formula; symmetry; case; experimental value; theory; volume [Å³/atom]
HfRh3; Pm-3m; -; volume 14.96 Å³/atom (diffraction); MACE-MPA-0 (machine-learned potential); 15
fcc Al; -; uniaxially strained by -0.5% along [110]; unstrained Al (Fm-3m): volume 16.41 Å³/atom (diffraction); revPBE; 16
antifluorite K2S; -; -; volume 33.65 Å³/atom (diffraction); LDA; 31
anti-NiAs-type NbN; -; at a pressure of 12 GPa; NbN (P63/mmc) at ambient pressure: volume 10.55 Å³/atom (diffraction); r²SCAN; 10